| formula | space group | system | theory | remark | highest Γ-point phonon frequency [cm⁻¹] | experiment |
|---|---|---|---|---|---|---|
| Ca2O8Sn3 | C2/m, No. 12 | pressurized to 15 GPa | PBEsol | without LO-TO splitting | 672 | - |
| NiWO4 | P2/c | +0.75% biaxial strain in the (010) plane | PBEsol | not the ground state; without LO-TO splitting | 823 | unstrained NiWO4 (wolframite, monoclinic P2/c): highest zone-centre phonon 890 cm⁻¹ (powder, Raman spectroscopy) |